First-principles data

| compound | symmetry | case | measured | theory | remark | result |
|---|---|---|---|---|---|---|
| VSn3S4Se4 | P-3m1 | -3% uniaxial strain along [1-100] | - | PBE+D3(BJ) | - | density of states within about 0.4 eV of the Fermi level 0.246 states/eV per atom; spin polarisation near the Fermi level 61.37 %; largest spin moment on one atom 1.233 μB; energy relative to the unstrained cell 6.314 meV/atom; uniaxial stress, positive in tension -3.063 GPa |
| PtPdSi | F-43m | +3% uniaxial strain along [001] | - | rev-vdW-DF2 | doubtful: differences from other cells or methods may come from unequal k-meshes, smearings or other settings; without LO-TO splitting | highest zone-center phonon frequency 330 cm⁻¹ |
| La3CoO6 | Cmc21 | - | - | PBE+U | - | formation energy -3.26 eV per atom |
| BP | Fm-3m | - | - | r2SCAN meta-GGA | doubtful: it includes the strain energy of another functional's geometry | energy relative to the zinc blende structure 1199 meV/atom |
| NbN | Fm-3m | - | - | r2SCAN meta-GGA | doubtful | density of states within about 0.2 eV of the Fermi level 0.433 states/eV per atom |
| WMoSe2Te2 | Imm2 | +2% uniaxial strain along [001] | - | PBE+D3(BJ) | - | lattice constant a 3.379 Å; lattice constant b 26.65 Å; lattice constant c 5.960 Å; density 8.578 g/cm³; mean distance to the nearest neighbour 2.599 Å; shortest distance from W to its first shell of neighbours 2.544 Å |
| MoSnS2Se2 | P3m1 | on the lattice of ZrSnS2Se2 | - | DFT-LDA | - | net magnetic moment 0.00 μB per atom |
| Sr2Ag2AsPb | P-6m2 | - | - | PET-MAD-S 1.6 (machine-learned potential) | - | formation energy -0.66 eV per atom |
| LuGa2AlSe6 | R3 | - | - | HSE06@PBE | doubtful: the step to a band edge, which was taken from another method's bands, may not hold here | calculated smallest direct gap 0.889 eV |
| PbGe3 | P3m1 | - | - | r2SCAN meta-GGA | - | formation energy 0.20 eV per atom |
| rutile tin dioxide | P42/mnm | at 8 GPa | SnO2 (P42/mnm) at ambient pressure: C11 262 GPa (single crystal, ultrasonic pulse superposition), C12 177 GPa (single crystal, ultrasonic pulse superposition), C13 155.5 GPa (single crystal), C33 449.6 GPa (single crystal), C44 103.1 GPa (single crystal, 300 K) | PBE+D3(BJ) | - | hole mass (harmonic mean over directions) 1.395 m_e; elastic constant C11 235.9 GPa; elastic constant C12 222.7 GPa; elastic constant C13 168.0 GPa; elastic constant C33 432.3 GPa; elastic constant C44 93.06 GPa |
| BiGaSe2Te | P3m1 | at 1.5 GPa | - | r2SCAN+D3(BJ) | - | density of states within about 0.4 eV of the Fermi level 0.173 states/eV per atom |
| Al2AsSb | P3m1 | - | - | GW (G0W0 from PBE) | - | calculated band gap 1.00 eV |
| CsF | F-43m | - | CsF (Fm-3m): bulk modulus 25 GPa (295 K, average of room-temperature measurements in Landolt-Börnstein) | PBE+SOC | - | bulk modulus 21 GPa |
| TiAg | P4/nmm | on the lattice of TiCu | - | PBEsol+SOC | - | density of states within about 0.2 eV of the Fermi level 0.505 states/eV per atom |
| hcp Ru | P63/mmc | - | volume 13.57 Å³/atom (diffraction) | AM05 | - | volume 13.2 Å³ per atom |